[r2SCAN+U] Ba4Au2O7 in P21/c, no. 14: mean atomic volume = 17.5 Å³/atom
[r2SCAN+U] BaCr2O6 in Cmcm, no. 63: mean atomic volume = 14.4 Å³/atom
[r2SCAN+rVV10] ZrSn2 in Fddd, no. 70: mean atomic volume = 22.5 Å³/atom
[PBE0] X2-type Dy2SiO5: mean atomic volume = 13.4 Å³/atom
[DFT-r2SCAN] La9Co2Sn3 in P-3m1, no. 164: mean atomic volume = 30.5 Å³/atom
[HSE06+D3] α-cadmium chromate: mean atomic volume = 14.0 Å³/atom; vs lab value: volume 14.29 Å³/atom (diffraction)
[DFT-r2SCAN] Pt3Cd2In2 in R-3m, no. 166: mean atomic volume = 19.0 Å³/atom
[r2SCAN+rVV10] K2SnAs2S6 in P-3, no. 147: mean atomic volume = 25.2 Å³/atom; vs lab value: volume 25.59 Å³/atom (293 K, diffraction)
[r2SCAN+U] Ba3FeNb2O9 in P-3m1: mean atomic volume = 13.9 Å³/atom
[DFT-r2SCAN] PdCd2In in F-43m: mean atomic volume = 19.2 Å³/atom
[DFT-r2SCAN] Mg2V4O9 in C2/c: mean atomic volume = 9.9 Å³/atom
[DFT-r2SCAN] IrIn2 in Fddd: mean atomic volume = 20.0 Å³/atom
[DFT-r2SCAN] CdZnSeS in R3m, no. 160: mean atomic volume = 24.0 Å³/atom
[DFT-r2SCAN] strontium subnitride in R-3m, no. 166: mean atomic volume = 29.8 Å³/atom
[DFT-r2SCAN] Hf4CuSi4 in C2/m: mean atomic volume = 16.3 Å³/atom; vs lab value: volume 16.43 Å³/atom (296 K, diffraction)
[DFT-r2SCAN] Rb3Ta(O2)4 in I-42m: mean atomic volume = 16.7 Å³/atom; vs lab value: volume 16.76 Å³/atom (diffraction)